First-principles data

## V₃CrAl₅ [Imm2]
vdW-DF2 results
remark: doubtful: the cell isn't fully relaxed
V/N: 14.6 Å³/atom

## RbLiCl₂ [P4/nmm]
DFT (r2SCAN) results
V/N: 26.0 Å³/atom

## ScZrTaO₆ [P4₂nm]
r²SCAN+D3(BJ) results
V/N: 12.1 Å³/atom

## MgYSc [P4/nmm]
DFT (PBEsol) results
V/N: 25.6 Å³/atom

## Pt₄ZnAu₃ [Fmm2]
PET-OMAD-S (machine-learned potential) results
V/N: 15.5 Å³/atom

## Ba₅BiSbO₂ [Cm]
DFT (r2SCAN) results
V/N: 34.6 Å³/atom

## TaMoS₃Se [Pmc2₁]
rVV10 results
V/N: 20.1 Å³/atom

## HgSe [C2]
PET-OMat-S+D3(BJ) (machine-learned potential) results
V/N: 25.9 Å³/atom
experimental value: HgSe (F-43m): volume 28.07 Å³/atom (diffraction)

## YLuH₂O₂S₂ [Pm]
MS-PBEl results
V/N: 15.4 Å³/atom

## IrNi₆CuAg₄ [Imm2]
DFT (PBEsol) results
V/N: 12.9 Å³/atom

## PdAuCuSn₄ [P2/m]
DFT (r2SCAN) results
V/N: 21.7 Å³/atom

## CuSi2P3 [Cm]
r²SCANh results
V/N: 17.8 Å³/atom